First-principles data

Crystal	Space group	Case	Functional	Remark	Result	observed
calcium iridium zinc germanide (Ca₂Ir₄ZnGe₃)	P4̄m2, tetragonal	-	DFT (PBEsol)	-	V/N 18 A^3/atom	-
ordered MgS₀.₄Se₀.₂Te₀.₄	Cm, monoclinic	-	DFT (PBEsol)	-	theoretical electronic band gap 1.8 eV	-
intermetallic Mn₅Pt₄Au	P4/mmm, tetragonal	-	PET-OMat-S (machine-learned potential)	not the ground state; without LO-TO splitting	maximum zone-center phonon frequency (no LO-TO splitting) 241 cm-1	-
BaVMnP2	I-4m2	-2.25% biaxial strain in the (001) plane, other dimensions held	DFT (PBEsol)	-	average nearest-neighbor distance ⟨dNN⟩ 2.494 Å; shortest Ba nearest-neighbour distance 3.208 Å; longest Ba–neighbour distance in the first coordination sphere 3.208 Å	-
manganese telluride (MnTe)	I4/m, tetragonal	-	r2SCAN meta-GGA	-	V/N 27 A^3/atom	MnTe (P63/mmc): volume = 24.89 Å³/atom (diffraction)
CsCl3	R-3m	-	PET-OMAD-S (machine-learned potential)	-	elastic tensor component C11 12.41 GPa; elastic tensor component C12 8.19 GPa; elastic tensor component C13 3.44 GPa; elastic tensor component C33 15.05 GPa; elastic tensor component C44 -0.40 GPa	-
strontium silver sulfide (SrAg₂S₂)	I4₁/amd, tetragonal	-	mBEEF	doubtful: the result may have an error that comes from the set-up or the analysis	CBM effective mass 0.37 m₀	-
CaPdSnGe	R3m	-	PBEsol+SOC	-	electronic DOS in a window of about ±0.2 eV centered on the Fermi energy 0.431 states/eV per atom; average vF 5.308 10⁵ m/s	-